{"compound": "BaCrP", "space_group": "P4/nmm", "method": "r2SCAN+rVV10", "atomic volume [Å³ per atom]": 27.9}
{"compound": "tetragonal CdGd2Sb4", "space_group": "#115", "method": "DFT (r2SCAN)", "atomic volume [Å³ per atom]": 28.5}
{"compound": "trigonal Bi2Ca3", "space_group": "#164", "method": "r2SCAN+rVV10", "atomic volume [Å³ per atom]": 35.0}
{"compound": "tetragonal ZnLiRbSe2", "space_group": "#119", "method": "HSEsol", "atomic volume [Å³ per atom]": 23.6}
{"compound": "RbNa2ScF6", "space_group": "P21", "method": "DFT (r2SCAN)", "atomic volume [Å³ per atom]": 14.6}
{"compound": "tetragonal EuAsO4", "space_group": "#88", "method": "DFT (r2SCAN)", "atomic volume [Å³ per atom]": 12.2, "observed": "EuAsO4 (I41/amd): volume = 13.62 Å³/atom (295 K, diffraction)"}
{"compound": "orthorhombic Ta2ThMnO6", "space_group": "#44", "method": "r2SCAN+U", "atomic volume [Å³ per atom]": 12.9}
{"compound": "cubic ReK2Cl6", "method": "hybrid DFT (HSE06)", "atomic volume [Å³ per atom]": 27.8, "observed": "volume = 26.64 Å³/atom (diffraction)"}
{"compound": "scheelite CrErO4", "method": "r2SCAN+U", "atomic volume [Å³ per atom]": 11.4, "observed": "CrErO4 (I41/amd): volume = 12.84 Å³/atom (diffraction)"}
{"compound": "α-CrF4", "space_group": "#136", "method": "r2SCAN+U+rVV10", "atomic volume [Å³ per atom]": 11.9, "observed": "CrF4 (C2/c): volume = 12.42 Å³/atom (diffraction)"}
{"compound": "orthorhombic VCaLiO4", "space_group": "#74", "method": "r2SCAN+U", "atomic volume [Å³ per atom]": 12.1}
{"compound": "rhombohedral Pd3TeO6", "space_group": "#166", "method": "HSE06+D3", "atomic volume [Å³ per atom]": 13.4}
{"compound": "tetragonal NiBa3O4", "space_group": "#127", "method": "r2SCAN+U", "atomic volume [Å³ per atom]": 18.0}
{"compound": "orthorhombic Ti2Fe2Li4O9", "space_group": "#65", "method": "r2SCAN+U", "atomic volume [Å³ per atom]": 9.8}
{"compound": "orthorhombic InAgRb2Br6", "space_group": "#26", "method": "r2SCAN+rVV10", "atomic volume [Å³ per atom]": 30.9}
{"compound": "orthorhombic perovskite CoCaO3", "method": "r2SCAN+U", "atomic volume [Å³ per atom]": 10.7}
{"compound": "orthorhombic RuK2O4", "space_group": "#62", "method": "DFT (r2SCAN)", "atomic volume [Å³ per atom]": 17.9}
{"compound": "orthorhombic PbSmRb", "space_group": "#62", "method": "DFT (r2SCAN)", "atomic volume [Å³ per atom]": 38.9}
{"compound": "rhombohedral RhNa3Te6", "space_group": "#167", "method": "r2SCAN+rVV10", "atomic volume [Å³ per atom]": 28.8}
{"compound": "La3ThO5N", "space_group": "Pm", "method": "hybrid DFT (HSE06)", "atomic volume [Å³ per atom]": 16.2}
{"compound": "cubic RuFe2V", "space_group": "#216", "method": "DFT (r2SCAN)", "atomic volume [Å³ per atom]": 12.7}
{"compound": "rhombohedral RhTe6Cl3", "space_group": "#167", "method": "r2SCAN+rVV10", "atomic volume [Å³ per atom]": 31.8}
{"compound": "tetragonal BiPd3", "space_group": "#139", "method": "DFT (r2SCAN)", "atomic volume [Å³ per atom]": 17.3}
{"compound": "tetragonal TlPd6Ni", "space_group": "#123", "method": "DFT (r2SCAN)", "atomic volume [Å³ per atom]": 15.3}
{"compound": "hexagonal Nb3CsS6", "space_group": "#189", "method": "r2SCAN+rVV10", "atomic volume [Å³ per atom]": 25.9}
{"compound": "tetragonal MnCoMgF6", "space_group": "#102", "method": "r2SCAN+U", "atomic volume [Å³ per atom]": 11.9}
{"compound": "CsCuCl3", "space_group": "P-3", "method": "r2SCAN+rVV10", "atomic volume [Å³ per atom]": 48.8, "observed": "CsCuCl3 (P6122): volume = 26.94 Å³/atom (diffraction)"}
{"compound": "Th2HfTe7", "space_group": "P21/m", "method": "r2SCAN+rVV10", "atomic volume [Å³ per atom]": 35.8}
{"compound": "tetragonal IrSr2H5", "space_group": "#107", "method": "DFT-PBE", "atomic volume [Å³ per atom]": 14.1}
{"compound": "Au2In2Sn", "space_group": "P63/mmc", "method": "DFT (r2SCAN)", "atomic volume [Å³ per atom]": 23.4}
{"compound": "rhombohedral Cu3BS3", "space_group": "#148", "method": "hybrid DFT (HSE06)", "atomic volume [Å³ per atom]": 18.9}
{"compound": "Fe2SbO6", "space_group": "P42nm", "method": "DFT (r2SCAN)", "atomic volume [Å³ per atom]": 10.2}